DFT results

HSE06 predicts that SSiY$_2$ (I4$_1$/amd) has an elastic constant C33 of 177.3 GPa, an elastic constant C44 of 40.22 GPa and a Poisson's ratio (Hill average) of 0.214.
OFR2 predicts that neutral antisite molybdenum on the zirconium sublattice (MoZr) (site 2 of 2) in MoN$_2$Zr (R-3) (48-atom cell, from the pure elements) (remark: doubtful: it includes the strain energy of another functional's geometry) has a formation energy of 1.9 eV.
TASK predicts that Nb$_2$O$_{15}$Sr$_5$V$_2$ (P3m1) has a calculated band gap of 2.3 eV.
HSE06 gives a neutral palladium vacancy (VPd) in MoPdTi$_2$ (Fm-3m) (32-atom cell, from the pure elements) (remark: doubtful: it includes the strain energy of another functional's geometry) a formation energy of 4.0 eV.
optB88-vdW predicts that SeTi$_3$ (Pm-3n) has a volume of 16 Å³ per atom.
PBEsol gives the (100) surface of CaZnGa3 (I-4m2) (8.3 Å film) a work function of 4.0 eV.
PET-OMAD-S (machine-learned potential) predicts that zirconium incorporated on the tantalum sublattice (ZrTa) (6-fold site) in C$_2$Ta$_3$Zn (P6$_3$/mmc) (1 in 24) has a substitution energy of -0.6 eV.
rVV10 gives a freestanding sheet of InS$_3$Sc (P2$_1$/m) (2 layers) an ionization potential of 6.5 eV.
HSE06 predicts that arsenic incorporated on the oxygen sublattice (AsO) (site 3 of 3) in hexagonal perovskite Ba$_5$O$_{15}$Ta$_4$ (1 in 15) has a calculated widest gap near the Fermi level of 1.207 eV and a calculated gap between filled and empty levels of 0.000 eV. When undoped Ba5O15Ta4 (P-3m1) is measured, the band gap is 3.98 eV (powder, UV-vis diffuse reflectance).
r2SCAN+SOC gives Nb$_2$Ru$_3$Ti (P4/mmm) a density of states within about 0.2 eV of the Fermi level of 0.950 states/eV per atom.
vdW-DF3-opt2 predicts that the (110) surface plane of CaO$_4$ (P2/m) (9.1 Å film) has a work function of 5.3 eV.
WC predicts that germanium at a substitutional site (GeCu) in Cu (Fm-3m) (1 in 27) has a density of states within about 0.4 eV of the Fermi level of 0.300 states/eV per atom.
HISS predicts that the (110) surface plane of HfRuSb (F-43m) (17.7 Å film) has a calculated band gap of 0.0 eV.
PBEsol gives the (110) surface plane of OSrY (C2/m) (7.8 Å film) a work function of 2.5 eV.
PBEsol gives the (100) surface plane of Cu$_2$LuSi$_2$ (I4/mmm) (3.9 Å film) a surface energy of 1.8 J/m².
PBEsol gives the (010) surface plane of Cs$_2$Hg$_2$SnTe$_4$ (C2/m) (9.4 Å film) a surface energy of 0.2 J/m².